{"formula": "wurtzite GaP", "sg": "P63mc", "measured": "GaP (zinc blende, F-43m): highest zone-centre phonon 367 cm⁻¹ (Raman spectroscopy)", "xc": "r2SCAN+D3(BJ)-ATM", "remark": "without LO-TO splitting", "highest phonon wavenumber at q = 0 (without LO–TO splitting) [cm⁻¹]": 380}